Calculated properties

When a free-standing 2D crystal of GaSbSeTe$_2$ is calculated with r²SCAN (remark: doubtful), the EA is 4.56 eV.
In experiments on CuScO2 (3-layer polytype, R-3m), the optical gap is 3.88 eV (powder, UV-vis absorption spectra). We ran PW91 on CuScO$_2$ (space group P$\bar{6}$m2, #187) and found that its computed band gap is 0.00 eV.
When Y2Sc3N5 (space group R-3m) is calculated with r²SCAN, the computed band gap is 0.28 eV.
We ran PET-OMat-S (machine-learned potential) on ordered Cd$_{0.75}$Zn$_{0.25}$S$_{0.5}$Se$_{0.5}$ (space group R3m, #160) (+3% biaxial (11$\bar{2}$0) strain at constant perpendicular cell length) and found that its ΔE vs. the undeformed cell is 16.12 meV atom⁻¹ and its average in-plane stress (tensile positive) is 3.038 GPa.
We ran PBEsol on delafossite CuYO2 (space group R-3m) and found that its electron effective mass is 0.63 m₀.
When α-TiNBr (space group Pmmn, #59) (+0.75% isotropic strain within the (001) plane) is calculated with PET-OMAD-S+D3(BJ) (machine-learned potential), the ΔE vs. the undeformed cell is 1.355 meV atom⁻¹ and the average in-plane stress (tensile positive) is 1.695 GPa.
We ran PET-OMat-S (machine-learned potential) on Sc$_4$InBN$_6$ (space group P3m1, #156) and found that its mean atomic volume is 13.6 Å³/atom.
We ran HSE06 on NaLaAsI (space group P4/mmm, #123) and found that its computed band gap is 0.61 eV.
When Sr$_2$NbTiO$_6$ (space group P4/mmm, #123) (-0.8% uniaxial deformation along [001]) is calculated with PBE, the electronic density of states near the Fermi level (within about 0.2 eV) is 0.206 states/eV per atom, the ΔE vs. the undeformed cell is 0.834 meV atom⁻¹ and the uniaxial stress (+ tensile, − compressive) is -2.388 GPa.
Measurements on K2TaCl6 (Fm-3m) at ambient pressure find a volume of 27.72 Å³/atom (293 K, diffraction). We ran PET-OMAD-S (machine-learned potential) on K$_2$TaCl$_6$ (space group Fm$\bar{3}$m, #225) (pressure: 0.5 GPa) and found that its mean atomic volume is 25.3 Å³/atom.
When NiZnSe2 (space group R-3m) (-2.4% biaxial strain in the (0001) plane) is calculated with PBE, the lattice constant a is 3.544 Å, the unit cell dimension c is 18.73 Å, the mass density is 6.896 g/cm3, the average nearest-neighbor distance ⟨d$_{NN}$⟩ is 2.522 Å, the min. Zn–1NN distance is 2.688 Å and the distance from Zn to its farthest first-shell neighbor is 2.688 Å.
When CuAl2CGe (space group P3m1) is calculated with PET-OMAD-S (machine-learned potential), the minimum optical phonon frequency ω$_{min}$ at the Γ point (imaginary modes negative) is 97.42 cm^-1.
We ran PBEsol on Ga4Al2P3As3 (space group Pm) and found that its mean atomic volume is 21.4 Å³/atom.
We ran r²SCAN on ZrTi2N3 (space group C2/m) (-1.2% biaxial strain in the (010) plane) and found that its lattice constant a is 13.35 Å, its length of lattice vector b is 3.115 Å, its unit cell dimension c is 6.106 Å, its mass density is 6.158 g/cm3, its average nearest-neighbor distance ⟨d$_{NN}$⟩ is 2.114 Å and its min. N–1NN distance is 2.098 Å.
When CdSeO$_3$ (space group Pnma, #62) is calculated with HSE06, the computed direct gap E$_g$,dir is 4.901 eV.
We ran Stillinger-Weber (force field) on Cd6S5Se (space group Cm) (+1% biaxial strain in the (001) plane) and found that its ΔE vs. the undeformed cell is 1.850 meV atom⁻¹ and its average in-plane stress (tensile positive) is 1.181 GPa.
We ran PBEsol on NiPd (space group P4mm, #99) and found that its computed band gap is 0.00 eV.
We ran PBE on W$_2$NbC$_3$ (space group P$\bar{3}$m1, #164) and found that its total density of states (TDOS) at E$_F$ is 0.430 states/eV per atom.
In experiments on WMoS2Se2 (alloy, P63/mmc), the optical gap is 1.74 eV (nanostructure, UV-Vis absorbance). We ran GW (G0W0@PBEsol) on WMoS2Se2 (space group P3m1) (+2% uniaxial strain along [11-20], other dimensions held) and found that its computed band gap is 1.14 eV.
We ran PBE on RbKNiAs$_2$ (space group Cmcm, #63) and found that its highest spin moment of any atom is 0.000 Bohr magnetons.
When ordered Hf$_{0.5}$Zr$_{0.5}$O$_2$ (space group I4$_1$/a, #88) is calculated with PBEsol, the lattice constant a is 5.048 Å, the unit cell dimension c is 10.31 Å, the mass density is 8.439 g/cm3, the average nearest-neighbor distance ⟨d$_{NN}$⟩ is 2.060 Å, the min. Zr–1NN distance is 2.078 Å and the distance from Zr to its farthest first-shell neighbor is 2.078 Å.
We ran r²SCAN on Ga$_2$ScAlO$_6$ (space group P1, #1) (+1.5% isotropic strain within the (100) plane) and found that its mean atomic volume is 10.9 Å³/atom.
When ordered In$_{0.5}$Sc$_{0.25}$Al$_{0.25}$N (space group I$\bar{4}$, #82) is calculated with MACE-MPA-0 (machine-learned potential), the compression modulus is 126 GPa.
We ran WC on MgMn$_4$S$_6$ (space group R$\bar{3}$, #148) and found that its electronic density of states near the Fermi level (within about 0.4 eV) is 0.568 states/eV per atom, its electron spin polarization in an energy window around E$_F$ is -2.19 % and its highest spin moment of any atom is 3.152 Bohr magnetons.
We ran PBEsol on TaAs (space group I4$_1$md, #109) (-0.5% isotropic strain within the (001) plane) and found that its ΔE vs. the undeformed cell is 0.811 meV atom⁻¹ and its average in-plane stress (tensile positive) is -1.580 GPa.
As measured, unstrained GaP (F-43m) has a volume of 20.24 Å³/atom (diffraction). When cubic GaP (+1.2% isotropic strain within the (001) plane) is calculated with GFN1-xTB (tight binding), the mean atomic volume is 22.8 Å³/atom.
We ran PET-OMat-S (machine-learned potential) on SnCa₂PCl₃ (space group P4/mmm, no. 123) and found that its VRH shear modulus G is 18.34 GPa, its VRH-averaged elastic modulus E is 47.91 GPa, its C11 is 81.75 GPa, its C12 is 12.96 GPa, its C13 is 23.24 GPa and its C33 is 91.19 GPa.
When ordered W$_{0.5}$Mo$_{0.5}$Se$_2$ (space group Pmma, #51) (-1% isotropic strain within the (100) plane) is calculated with GFN1-xTB (tight binding), the ΔE vs. the undeformed cell is 2.109 meV atom⁻¹ and the average in-plane stress (tensile positive) is -1.795 GPa.
We ran PBEsol on Li$_3$VO$_4$ (space group Pmn2$_1$, #31) (+0.75% isotropic strain within the (001) plane) and found that its ΔE vs. the undeformed cell is 0.307 meV atom⁻¹ and its average in-plane stress (tensile positive) is 0.917 GPa.
When YTi$_3$N$_4$ (space group Pm$\bar{3}$m, #221) is calculated with GFN1-xTB (tight binding), the minimum optical phonon frequency ω$_{min}$ at the Γ point (imaginary modes negative) is 159.8 cm^-1.
Experimentally, Ba2ScNbO6 (Fm-3m) has a = 8.234 Å (X-ray powder diffraction). We ran PBEsol on double perovskite Ba$_2$ScNbO$_6$ and found that its lattice constant a is 8.191 Å, its mass density is 6.146 g/cm3, its average nearest-neighbor distance ⟨d$_{NN}$⟩ is 2.184 Å, its min. Sc–1NN distance is 2.104 Å and its distance from Sc to its farthest first-shell neighbor is 2.104 Å.
We ran PBEsol on Ni$_3$CuAl$_4$ (space group R$\bar{3}$m, #166) (+2% isotropic strain within the (0001) plane) and found that its electronic density of states near the Fermi level (within about 0.2 eV) is 0.341 states/eV per atom, its ΔE vs. the undeformed cell is 10.55 meV atom⁻¹ and its average in-plane stress (tensile positive) is 6.825 GPa.